Calculated properties

PET-OMat-S+D3(BJ) (machine-learned potential) predicts that Cs4Pt2S2TeSe (Cm) has an average volume per atom of 31.6 A^3/atom.
DFT-PBEsol gives CaMg5P4 (P-3m1) an average volume per atom of 20.2 A^3/atom.
DFT-HSE06 predicts that BaSrCa2S4 (Cmmm) has an average volume per atom of 26.9 A^3/atom.
PET-OMAD-S (machine-learned potential) gives MgO an average volume per atom of 9.4 A^3/atom. Measurements on it find a volume of 9.34 Å³/atom (300 K, diffraction).
GFN1-xTB (tight binding) predicts that Pb5CdSe3Te3 (P3m1) has an average volume per atom of 27.9 A^3/atom.
DFT-HSE06 predicts that BaMgGa3 (I-4m2) has an average volume per atom of 23.9 A^3/atom.
SevenNet-l3i5 (machine-learned potential) predicts that Zr4C3N (Pm-3m) has an average volume per atom of 13.0 A^3/atom.
DFT-PBEsol predicts that BaSrPdGa (R3m) (at 2 GPa) has an average volume per atom of 31.7 A^3/atom.